[GGA-PBEsol] intermetallic Ru5Cu3 (Amm2): computed E_gap = 0.00 eV
[WC] intermetallic OsGa (Pm-3m): computed E_gap = 0.00 eV
[vdW-DF3-opt1] Bi2 Ge2 S2 Te3 (R3m): computed E_gap = 0.45 eV
[WC] intermetallic PtNiCu2 (P4/mmm): computed E_gap = 0.00 eV
[DD-RSH-CAM] 2H-WS2 (P63/mmc), +2.4% shear strain between [0001] and [11-20]: computed E_gap = 1.55 eV; vs measured: unstrained WS2 (layer-type, P63/mmc): band gap = 1.35 eV
[HSE] intermetallic FePd4Au (Pmmm): computed E_gap = 0.00 eV
[HISS] intermetallic Ti2V3Mn (R-3m): computed E_gap = 0.00 eV
[HSE] intermetallic TiMo2Ru (Immm): computed E_gap = 0.00 eV
[r2SCAN+SOC] PdPt5Ag2 (Immm), -0.8% uniaxial strain along [001]: computed E_gap = 0.00 eV
[HSEsol+SOC] cobalt phosphoselenide (CoPSe) (P2_13), on the lattice of RhPSe: computed E_gap = 1.54 eV
[HSE] Ga2 Se1 Te2 (Imm2): computed E_gap = 1.96 eV; vs measured: Ga2 Se1 Te2 (defect zincblende, vacancies without long-range order, F-43m): band gap = 1.27 eV (optical transmission and reflectance)
[HISS] K2 Li2 S1 Se1 (P4mm): computed E_gap = 4.26 eV